DFT results

[DFT (PBE)] monoclinic ZrTiO₄ [C2/m, No. 12], (001) plane strained biaxially by -1%: cell parameter a = 10.88 angstrom, cell length b = 3.879 angstrom, length of lattice vector c = 7.871 angstrom, ρ = 4.329 g/cm3, nearest-neighbor distance averaged over all atoms = 1.979 angstrom, smallest first-neighbour distance of titanium = 1.947 angstrom [lab value: unstrained ZrTiO4 (orthorhombic, Pbcn): density = 5.15 g/cm³ (theoretical density from unit cell)]
[DFT (PBEsol)] tetragonal V₂Ir₃Cu₃ [P-4m2, No. 115], at 10 GPa: cell parameter a = 3.634 angstrom, length of lattice vector c = 7.483 angstrom, ρ = 14.61 g/cm3, nearest-neighbor distance averaged over all atoms = 2.558 angstrom, smallest first-neighbour distance of vanadium = 2.547 angstrom, longest V–neighbour distance in the first coordination sphere = 2.670 angstrom
[DFT (PBE)] O3-NaScO₂, +2.4% uniaxial deformation along [0001]: cell parameter a = 3.178 angstrom, length of lattice vector c = 16.83 angstrom, ρ = 3.384 g/cm3, nearest-neighbor distance averaged over all atoms = 2.236 angstrom, smallest first-neighbour distance of oxygen = 2.152 angstrom, longest O–neighbour distance in the first coordination sphere = 2.152 angstrom [lab value: unstrained NaScO2 (R-3m): a = 3.166, c = 16.27 Å (diffraction)]
[DFT (PBEsol)] trigonal Cr₂MnSb₃ [P-3m1, No. 164]: cell parameter a = 3.965 angstrom, length of lattice vector c = 16.82 angstrom, ρ = 7.602 g/cm3, nearest-neighbor distance averaged over all atoms = 2.680 angstrom, smallest first-neighbour distance of antimony = 2.668 angstrom, longest Sb–neighbour distance in the first coordination sphere = 2.700 angstrom
[DFT (PBEsol)] ZrSe₂, sheet: cell parameter a = 3.740 angstrom, nearest-neighbor distance averaged over all atoms = 2.676 angstrom, out-of-plane distance between the outermost atoms = 3.161 angstrom
[PBE+D3(BJ)] α-SnO [P4/nmm], -2.25% biaxial strain in the (001) plane: cell parameter a = 3.751 angstrom, length of lattice vector c = 4.823 angstrom, ρ = 6.592 g/cm3, nearest-neighbor distance averaged over all atoms = 2.220 angstrom, smallest first-neighbour distance of tin = 2.220 angstrom, longest Sn–neighbour distance in the first coordination sphere = 2.220 angstrom [lab value: unstrained SnO (P4/nmm): a = 3.802, c = 4.836 Å (diffraction), density = 6.45 g/cm³ (given as specific gravity)]
[DFT (PBEsol)] PbSrZrSnO6 [P4/mmm]: cell parameter a = 4.112 angstrom, length of lattice vector c = 16.36 angstrom, ρ = 7.212 g/cm3, nearest-neighbor distance averaged over all atoms = 2.211 angstrom, smallest first-neighbour distance of zirconium = 2.057 angstrom, longest Zr–neighbour distance in the first coordination sphere = 2.085 angstrom
[PBE+D3(BJ)] trigonal Sn₄S₇Se [P3m1, No. 156], (0001) plane strained biaxially by +1.2%: cell parameter a = 3.733 angstrom, length of lattice vector c = 23.04 angstrom, ρ = 4.648 g/cm3, nearest-neighbor distance averaged over all atoms = 2.609 angstrom, smallest first-neighbour distance of selenium = 2.697 angstrom, longest Se–neighbour distance in the first coordination sphere = 2.697 angstrom
[DFT (PBEsol)] rhombohedral K₄AlTaCl₁₂ [R-3m, No. 166]: cell parameter a = 6.905 angstrom, length of lattice vector c = 34.55 angstrom, ρ = 2.758 g/cm3, nearest-neighbor distance averaged over all atoms = 2.511 angstrom, smallest first-neighbour distance of potassium = 3.056 angstrom, longest K–neighbour distance in the first coordination sphere = 3.474 angstrom
[DFT (PBE)] orthorhombic ErNiGe₂ [Immm, No. 71]: cell parameter a = 4.151 angstrom, cell length b = 8.491 angstrom, length of lattice vector c = 15.89 angstrom [lab value: a = 4.114, b = 8.43, c = 15.741 Å (293 K, diffraction, on the paper's own axes)]
[DFT (PBEsol)] Ga3PAsSb [Cm]: cell parameter a = 13.43 angstrom, cell length b = 4.057 angstrom, length of lattice vector c = 5.725 angstrom, ρ = 5.139 g/cm3, nearest-neighbor distance averaged over all atoms = 2.421 angstrom, lattice angle β of the conventional cell = 115.2 °
[DFT (PBE)] Sc2YN3 [Immm]: cell parameter a = 3.280 angstrom, cell length b = 4.675 angstrom, length of lattice vector c = 9.867 angstrom, ρ = 4.847 g/cm3, nearest-neighbor distance averaged over all atoms = 2.276 angstrom
[r2SCAN meta-GGA] Li2W2O7 [P-1], +1% biaxial strain in the (001) plane: cell parameter a = 5.124 angstrom, cell length b = 7.114 angstrom, length of lattice vector c = 8.289 angstrom, ρ = 5.941 g/cm3, nearest-neighbor distance averaged over all atoms = 1.836 angstrom, smallest first-neighbour distance of oxygen = 1.741 angstrom [lab value: Li2W2O7 (P-1): a = 5.056, b = 7.05, c = 8.29 Å (single crystal, single-crystal X-ray diffraction, on the paper's own axes)]
[DFT (PBEsol)] monoclinic Sc₂InGaO₆ [Cm, No. 8], (001) plane strained biaxially by +2.4%: cell parameter a = 11.66 angstrom, cell length b = 3.227 angstrom, length of lattice vector c = 6.743 angstrom, ρ = 5.084 g/cm3, nearest-neighbor distance averaged over all atoms = 2.006 angstrom, smallest first-neighbour distance of gallium = 1.904 angstrom
[PBE+D3(BJ)] SnMgO2 [P4mm]: cell parameter a = 3.868 angstrom, length of lattice vector c = 4.596 angstrom, ρ = 4.226 g/cm3, nearest-neighbor distance averaged over all atoms = 2.058 angstrom, smallest first-neighbour distance of tin = 2.218 angstrom, longest Sn–neighbour distance in the first coordination sphere = 2.218 angstrom
[PBE+D3(BJ)] tetragonal CuGaS₂ [P4/mmm, No. 123], -1.6% uniaxial deformation along [001]: cell parameter a = 3.558 angstrom, length of lattice vector c = 4.860 angstrom, ρ = 5.328 g/cm3, nearest-neighbor distance averaged over all atoms = 2.430 angstrom, smallest first-neighbour distance of copper = 2.430 angstrom, longest Cu–neighbour distance in the first coordination sphere = 2.516 angstrom [lab value: unstrained CuGaS2 (chalcopyrite, I-42d): density = 4.38 g/cm³ (298 K)]
[DFT (PBEsol)] HfNiSi4 [P2/c], at 3 GPa: cell parameter a = 5.693 angstrom, cell length b = 4.815 angstrom, length of lattice vector c = 6.228 angstrom, ρ = 6.811 g/cm3, nearest-neighbor distance averaged over all atoms = 2.376 angstrom, smallest first-neighbour distance of nickel = 2.287 angstrom
[DFT (PBE)] LiBeP [P4/nmm]: cell parameter a = 3.604 angstrom, length of lattice vector c = 5.996 angstrom, ρ = 2.001 g/cm3, nearest-neighbor distance averaged over all atoms = 2.344 angstrom [lab value: a = 3.617, c = 6.032 Å (diffraction), density = 1.98 g/cm³ (anti-PbFCl type)]
[DFT (PBE)] orthorhombic PtNiGe₂ [Pmc2₁, No. 26], (001) plane strained biaxially by -2.4%: cell parameter a = 3.521 angstrom, cell length b = 5.929 angstrom, length of lattice vector c = 5.754 angstrom, ρ = 11.03 g/cm3, nearest-neighbor distance averaged over all atoms = 2.420 angstrom, smallest first-neighbour distance of nickel = 2.397 angstrom
[DFT (PBEsol)] tetragonal CsRbGe₂I₆ [P4/mmm, No. 123], at 2 GPa: cell parameter a = 5.702 angstrom, length of lattice vector c = 11.39 angstrom, ρ = 5.043 g/cm3, nearest-neighbor distance averaged over all atoms = 3.083 angstrom, ⟨d⟩ from the Ge site to its 6 NNs = 2.850 angstrom
[DFT (PBEsol)] rutile NiF₂ [P4₂/mnm, No. 136], (001) plane strained biaxially by +3% (remark: doubtful): cell parameter a = 4.703 angstrom, length of lattice vector c = 2.965 angstrom, ρ = 4.897 g/cm3, nearest-neighbor distance averaged over all atoms = 1.983 angstrom, smallest first-neighbour distance of nickel = 1.983 angstrom, longest Ni–neighbour distance in the first coordination sphere = 2.009 angstrom [lab value: unstrained NiF2 (tetragonal, P42/mnm): a = 4.651, c = 3.084 Å, density = 4.7 g/cm³]
[PBE+D3(BJ)] NbWMo2Se8 [P3m1], -3% biaxial strain in the (0001) plane: cell parameter a = 3.214 angstrom, length of lattice vector c = 25.68 angstrom, ρ = 7.954 g/cm3, nearest-neighbor distance averaged over all atoms = 2.529 angstrom, smallest first-neighbour distance of tungsten = 2.525 angstrom, longest W–neighbour distance in the first coordination sphere = 2.525 angstrom
[DFT (PBEsol)] orthorhombic TiW₄ [Fmmm, No. 69], (001) plane strained biaxially by -0.8%: cell parameter a = 3.121 angstrom, cell length b = 4.442 angstrom, length of lattice vector c = 22.44 angstrom, ρ = 16.73 g/cm3, nearest-neighbor distance averaged over all atoms = 2.715 angstrom, smallest first-neighbour distance of tungsten = 2.715 angstrom
[DFT (PBEsol)] LaYAl2O6 [Imm2]: cell parameter a = 5.284 angstrom, cell length b = 7.464 angstrom, length of lattice vector c = 5.310 angstrom, ρ = 5.990 g/cm3, nearest-neighbor distance averaged over all atoms = 1.979 angstrom, smallest first-neighbour distance of aluminum = 1.891 angstrom